When a Ga substitutional on Ge (next to 3 In) in In2Ba3Ge4 [C2/m, monoclinic] (1 in 12) is calculated with HSE06 hybrid DFT, the near-Fermi-level density of states (DOS, window half-width ≈ 0.4 eV) is 0.195 states/eV per atom.

When a B substitutional on N in ZnTi2N MAX phase (1 in 8) is calculated with SG4, the near-Fermi-level density of states (DOS, window half-width ≈ 0.4 eV) is 0.591 states/eV per atom.

We ran DFT-LDA on W substituting for Ba in NiAs-type BaO [P63/mmc] (1 in 18) (remark: doubtful: the moment doesn't fit the electron count, so bands are partly filled on this k-mesh) and found that its total spin moment per cell is 2.25 Bohr magnetons and its largest local magnetic moment (spin contribution) is 1.034 Bohr magnetons.

We ran HSE03 on a P substitutional on Se (site 3 of 3) in Cu2UBa2Se5 [C2/m, monoclinic] (1 in 15) (remark: doubtful: the moment doesn't fit the electron count, so bands are partly filled on this k-mesh) and found that its computed HOMO-LUMO energy gap ΔE_HL is 0.000 eV, its total spin moment per cell is 6.499 Bohr magnetons and its largest local magnetic moment (spin contribution) is 2.046 Bohr magnetons.

When InYSe3 [R3c, rhombohedral] is calculated with PET-MAD-S 1.6+D3(BJ) (machine-learned potential), the C44 is 14.53 GPa, the polycrystalline Poisson's ratio ν (Hill average) is 0.380, the longitudinal wave velocity of the polycrystalline aggregate is 3.988 km/s, the S-wave velocity of the polycrystalline material is 1.752 km/s and the θ_D^el is 196.2 K.

We ran r2SCAN+D3(BJ) on Te substituting for Cu in Cu2CdSiSe4 [Pmn21] (1 in 8) (remark: doubtful: it includes the strain energy of another functional's geometry) and found that its ΔE_sub is 2.29 eV.

When a Zr substitutional on Ta in MoTa2Ti [Immm, orthorhombic] (1 in 18) is calculated with r2SCAN+rVV10, the near-Fermi-level density of states (DOS, window half-width ≈ 0.4 eV) is 1.107 states/eV per atom.

We ran HSE06+D3 on Ga2Te5 [Cmc21, orthorhombic] and found that its computed lowest direct band-gap energy E_dir is 1.462 eV. In the lab, Ga2Te5 (I4/m) shows a smallest direct gap of 1.36 eV (film, optical absorption corrected for scattering).

When Rh2IrVY2 [C2/m, monoclinic] is calculated with PBEsol+DMFT, the largest local d moment surviving at long times in the paramagnet is 0.321 Bohr magnetons, the max. instantaneous d moment is 1.901 Bohr magnetons and the quasiparticle mass renormalization is 1.202.

When NiCo2Fe4Mn3 (110) [Pmmm, orthorhombic] (4.0 Å film) is calculated with DFT (PBEsol) (remark: doubtful), the average nearest-neighbor distance ⟨d_NN⟩ is 2.358 Å, the separation of the film's two opposite outermost atomic planes is 3.054 Å and the separation of the closest pair of atoms is 2.283 Å.

When Ca2AsI [R-3m, rhombohedral] is calculated with HSE06 hybrid DFT, the computed largest gap near E_F is 2.247 eV and the computed HOMO-LUMO energy gap ΔE_HL is 2.247 eV.

When NbLuSi [P4/nmm, tetragonal] is calculated with r2SCAN meta-GGA, the near-Fermi-level density of states (DOS, window half-width ≈ 0.4 eV) is 0.700 states/eV per atom.

When GaBiO3 (100) [Pnma, orthorhombic] (8.4 Å film) is calculated with HSE06 hybrid DFT, the ionization energy is 6.19 eV.

When NbScO4 (010) [C2/c, monoclinic] (5.2 Å film) is calculated with GAM (remark: doubtful: it includes the strain energy of another functional's geometry), the surface energy is 0.70 J/m2.

When Mo substituting for Cr (site 1 of 2) in HfNb2Cr2N5 [R3m] (1 in 8) is calculated with r2SCAN+rVV10 (remark: doubtful: the cells may differ in a second way, such as a distortion that only some of them made, so their differences needn't come from the stated change), the near-Fermi-level density of states (DOS, window half-width ≈ 0.4 eV) is 0.312 states/eV per atom, the spin polarisation in the vicinity of the Fermi level is -4.51 % and the total spin moment per cell is 15.54 Bohr magnetons.

We ran HSE06+D3 on a sheet of HgPF6Br [P1, triclinic] (2 layers) (remark: doubtful) and found that its ionization energy is 11.12 eV.